At the r²SCAN level, Ti11HgB24 (titanium mercury boride) [R-3m] shows a G of 224 GPa and a Young's modulus (Y) of 515 GPa. At the r²SCAN+rVV10 level, FeNbSe3 (iron niobium selenide) [P21/m] shows a highest magnetic moment on any atom of 2.81 μ_B, a volume magnetization μ0M of 0.00 T, a Fermi-level spin polarization magnitude of 0.00 % and an energy of the lowest non-ferromagnetic order relative to the ferromagnetic state of -157 meV per magnetic atom. At the derived from a search for surface states (r²SCAN) level, Ag2CuPS4 [I-4] (remark: may differ on a face or cut of like energy) shows a surface band gap as a percentage of the bulk gap at the semi-local level of 100 %. According to r²SCAN, AgSO2AsF6 [P21/c] has a compression modulus of 22 GPa. According to r²SCAN, L10 CuNi has a compression modulus of 193 GPa. According to r²SCAN, ErPt5Si (erbium platinum silicide) [P4/mmm] has a G of 81 GPa and a Young's modulus (Y) of 216 GPa. At the r²SCAN level, ScZr4N5 (scandium zirconium nitride) [Immm] shows a G of 165 GPa and a Young's modulus (Y) of 407 GPa. In the lab, V2O11S2 (P21/c) shows a volume of 13.47 Å³/atom (diffraction). According to r²SCAN, V2O11S2 [C2/c] has a V/N of 12.5 Å^3/atom. At the r²SCAN+rVV10 level, Ca2Ti3O8 (calcium titanium oxide) [C2/m] shows a compression modulus of 144 GPa. According to r²SCAN, a neutral vacancy on the Sr sublattice in Sr-Ca-Ag compound Sr2CaAg [Pnma] has a change in total supercell magnetisation on introducing a vacancy of 0.00 μ_B. At the r²SCAN+rVV10 level, CuHg2AlS4 (copper mercury aluminum sulfide) [I-42m] shows a V/N of 21.6 Å^3/atom. At the derived from HSE06, and from the study of doping limits (r²SCAN, against HSE06's band edges) level, magnesium indium sulfide [Fd-3m] shows a doping-limit window width of 1.24 eV. According to r²SCAN+U+rVV10, scheelite-type europium(II) molybdate has a magnetic moment per atom of 1.17 μ_B/atom. According to r²SCAN, HfCoPt2 [P4/mmm] has a compression modulus of 218 GPa. According to GGA-PBEsol, Mg5Ta3N8 (magnesium tantalum nitride) [R-3m] has a V/N of 10.3 Å^3/atom. According to HSE, aragonite calcium carbonate [Pnma] has an n-type Fermi surface complexity factor Nv*K* from HSE06 of 1, a me* (HSE06, lightest direction) of 0.95 m₀, a largest principal electron effective mass (HSE06) of 1.12 m₀, a minimum same-k energy spacing from the lowest conduction band to the next near the conduction band minimum in HSE06 of 0.65 eV, an assured Fermi surface complexity factor for electrons from HSE06 of 1 and an assured m*_DOS,e (HSE06) of 0.99 m₀.